formula; symmetry; functional; computed minimum direct band gap [eV]; measured
CuScS2; P3m1; HSE; 2.68; smallest direct gap 2.3 eV (optical absorption)